Computed values

non-SCC DFTB (tight binding) run on SiO₂ (#9) finished: volume per atom = 14.3 A^3/atom; vs observed: volume = 14.74 Å³/atom (diffraction)
PBEsol run on HfPtSe₂Te₂, neutral Te vacancy (V_{Te}) (next to 1 Hf and 2 Pt) in a sheet, 36-atom simulation cell finished: density of states N(E) averaged over approximately EF ± 0.4 eV = 0.231 states/eV per atom
r2SCAN run on Rb₂SiBrI₅ (#107), (100)-oriented surface, 7.9 Å thick layer finished: ionisation energy = 6.01 eV
optB88-vdW run on ZrTiN₂ (#166) finished: density of states N(E) averaged over approximately EF ± 0.4 eV = 0.395 states/eV per atom
PBE+D4 run on Cd₂STe (#160), neutral Te-on-S antisite defect (Te_{S}) (site 1 of 2), 32-atom simulation cell finished: calculated E_gap (HOMO-LUMO) = 0.142 eV
PBE run on Al3GaO6 (R3), Pb substituting for Al (site 2 of 3), 1 in 12 finished: total spin moment per cell = 0.996 μB, highest spin magnetic moment among all atomic sites = 0.269 μB
HSE06 run on In₂WO₆ (#136), (001)-oriented surface, 19.3 Å thick layer finished: ionisation energy = 5.60 eV
WC run on TiWNi4 (C2/m), (100) surface, 7.8 Å film finished: calculated E_gap = 0.00 eV
MS2 run on CdI2-type SnSe₂, 2D form, 2-layer finished: E_vac − E_CBM = 5.21 eV; vs observed: SnSe2 (P-3m1): electron affinity = 5.18 eV (n-type)
rigid-ion Morse (force field) run on SnSi₃O₈ (#3) (remark: doubtful: it relaxed to a cell whose proportions differ from the given one's by over 8%) finished: K0 = 158 GPa
r2SCAN run on RuIn₃ (#136) finished: lattice parameter along the a axis = 7.030 Å, length of lattice vector c = 7.307 Å, crystal density = 8.195 g/cm3, nearest-neighbor distance averaged over all atoms = 2.672 Å, shortest interatomic distance = 2.655 Å; vs observed: a = 6.995, c = 7.236 Å (powder X-ray diffraction)
SevenNet-0 (machine-learned potential) run on Al₄BSbAs₄ (#44) finished: volume per atom = 22.3 A^3/atom
r²SCAN+D3(BJ) run on WMoS₂Se₂ (#187), neutral Mo-on-W antisite defect (Mo_{W}), vs. pure elements, 24 atoms/cell (remark: doubtful: it includes the strain energy of another functional's geometry) finished: formation enthalpy = -0.42 eV
r²SCAN+rVV10 run on WMoTe₄ (#187), Fe substitutional on Mo (Fe_{Mo}), on 1 of 4 sublattice sites finished: lattice parameter along the a axis = 3.557 Å, length of lattice vector c = 14.16 Å, average distance from the impurity site to the 6 nearest atoms = 2.673 Å, volume change per atom = 0.147 %
PBE+D3(BJ) run on MoSSe (#156), neutral Mo vacancy (V_{Mo}) (site 1 of 4), 36-atom simulation cell (remark: doubtful) finished: total spin moment per cell = 0.205 μB, highest spin magnetic moment among all atomic sites = 0.068 μB
PBEsol run on MnP (Pnma) finished: lattice parameter along the a axis = 5.142 Å, b lattice parameter = 3.072 Å, length of lattice vector c = 5.796 Å; vs observed: a = 5.916 Å (orthorhombic, distorted NiAs type (Pbnm setting), single crystal, Pbnm setting, on the paper's own axes)